Simulation summary

Sr4Te3 (R-3m), -1% uniaxial strain along [11-20]; DFT (r2SCAN); cell volume per atom 41.3 Å3/atom
ZnRh2NiC (P4/mmm); rev-vdW-DF2; cell volume per atom 12.1 Å3/atom
Sn3Ge2Te10 (P-3m1); DFT (LDA); cell volume per atom 29.1 Å3/atom
Fe4Y2Si3Ge (Amm2), +2.4% biaxial strain in the (001) plane; hybrid DFT (HSE06); cell volume per atom 15.4 Å3/atom
Zn2Cd4Se2Te3S (P1), +2% biaxial strain in the (100) plane; DFT (r2SCAN); cell volume per atom 29.7 Å3/atom
Co9TiTa2 (P-3m1); EAM (force field); cell volume per atom 12.5 Å3/atom
normal spinel Al2MgO4, +1.6% uniaxial strain along [110]; rigid-ion Morse (force field); cell volume per atom 9.4 Å3/atom; vs measured: unstrained Al2MgO4 (Fd-3m): volume 9.87 Å³/atom (diffraction)
In5AlP5As (P3m1); PET-OMAD-S (machine-learned potential); cell volume per atom 25.0 Å3/atom